Crystal & Symmetry & Case & Theory & Remark & Result & measured \\
\hline
Cd2Sn2AsSb3 & C2 & -2.25% biaxial strain in the (100) plane & HSE06 & - & calculated band gap 0.19 eV & - \\
InTi$_2$Si & P4/mmm & - & r2SCAN & - & elastic constant C13 73.33 GPa; elastic constant C33 218.4 GPa; elastic constant C44 76.55 GPa; Poisson's ratio (Hill average) 0.311; longitudinal speed of sound in a polycrystal 5.644 km/s; transverse speed of sound in a polycrystal 2.955 km/s & - \\
Al$_4$Ir$_5$W & P4/mmm & - & HSEsol & - & calculated band gap 0.00 eV & - \\
GaMgF$_5$ & C2/c & - & LDA & - & mean electron effective mass 0.54 m_e & - \\
FeLa$_2$MgO$_6$ & C2/m & at 6 GPa & MS-B86bl & - & largest spin moment on one atom 1.713 μB & - \\
MnCoNi2Al4 & P4/mmm & - & PBEsol & - & volume 11.7 Å³/atom & - \\
LiH$_4$PCO$_3$ & P2$_1$/c & +2.4% uniaxial strain along [010], other dimensions held & rVV10 & doubtful & hole mass (harmonic mean over directions) 3.921 m_e & - \\
PbO$_2$ & Pnma & +2% uniaxial strain along [010] & r2SCAN & - & volume 13.5 Å³/atom & unstrained PbO2 (P42/mnm): volume = 13.87 Å³/atom (diffraction) \\
C$_{18}$H$_4$F$_4$N$_4$S$_4$ & P$\bar{1}$ & at 3 GPa & revM06 & - & calculated band gap 3.07 eV & - \\
WV$_2$SiGe$_5$ & P1 & - & r2SCAN & - & lattice constant a 4.767 Å; lattice constant b 4.771 Å; lattice constant c 6.546 Å; density 8.708 g/cm³; mean distance to the nearest neighbour 2.547 Å; shortest distance from V to its first shell of neighbours 2.538 Å & - \\
SnZnSe$_3$ & R$\bar{3}$ & - & M05-2X & - & calculated smallest direct gap 3.706 eV & - \\
RuTiBa$_4$O$_8$ & Cmmm & -0.5% uniaxial strain along [010] & HSE06 & - & volume 15.2 Å³/atom & - \\
SnCo$_3$Mn$_2$ & Cmmm & - & PET-OMat-S (machine-learned potential) & - & shear modulus (Hill average) 86.14 GPa; Young's modulus (Hill average) 220.2 GPa; Poisson's ratio (Hill average) 0.278; longitudinal speed of sound in a polycrystal 5.662 km/s; transverse speed of sound in a polycrystal 3.138 km/s; elastic Debye temperature 444.6 K & - \\
C$_{12}$H$_{10}$Br$_2$CdN$_2$O$_4$ & P$\bar{1}$ & - & PBEsol & - & calculated band gap 1.98 eV & - \\
Sc$_2$NAs & R$\bar{3}$m & - & PBEsol & - & density of states within about 0.2 eV of the Fermi level 0.407 states/eV per atom; mean Fermi velocity 4.625 10⁵ m/s; shear modulus (Hill average) 52.69 GPa; Young's modulus (Hill average) 140.2 GPa; elastic constant C11 179.8 GPa; elastic constant C12 100.0 GPa & - \\
AgPdK$_5$O$_2$ & P4/mmm & +1% uniaxial strain along [001] & M06-2X & doubtful & calculated band gap 2.95 eV & - \\
PbZrMg$_2$O$_6$ & R3 & +1% biaxial strain in the (0001) plane & RS-DDH & - & calculated smallest direct gap 4.428 eV & - \\
Ba2Sc2O5 & Pbam & at 2 GPa & HSE06 & - & onset of strong absorption (10 per μm) 5.993 eV; reflectance at 589 nm 10.46 %; refractive index at 589 nm 1.956; extinction coefficient at 589 nm 0.000; refractive index at 193 nm 2.584; extinction coefficient at 193 nm 0.280 & - \\
CrMoN2 & P4/mmm & at 6 GPa & HSE06 & doubtful: the run may have ended in a false, metastable or unconverged electronic or spin state & largest spin moment on one atom 2.681 μB & - \\
TaPt & Pm-3m & - & AM05 & - & density of states within about 0.2 eV of the Fermi level 1.368 states/eV per atom; mean Fermi velocity 4.450 10⁵ m/s & - \\
MgBe$_4$Te$_5$ & I$\bar{4}$m2 & - & HSE06 & - & calculated smallest direct gap 2.793 eV; hole mass (harmonic mean over directions) 0.377 m_e; median energy of the optical transitions 5.969 eV & - \\
Pt$_5$Co$_3$ & Pmm2 & - & PBEsol & - & volume 13.6 Å³/atom & - \\
Al$_5$PtCo$_4$ & P4/mmm & +0.8% biaxial strain in the (001) plane & SevenNet-l3i5 (machine-learned potential) & - & energy relative to the unstrained cell 0.854 meV/atom; mean in-plane stress, positive in tension 1.427 GPa & - \\
Na2IrF6 & P-31m & +1% biaxial strain in the (0001) plane & HSE06 & - & lattice constant a 5.534 Å; lattice constant c 4.644 Å; density 4.748 g/cm³; mean distance to the nearest neighbour 2.026 Å; shortest distance from F to its first shell of neighbours 1.940 Å; longest distance from F to its first shell of neighbours 1.940 Å & - \\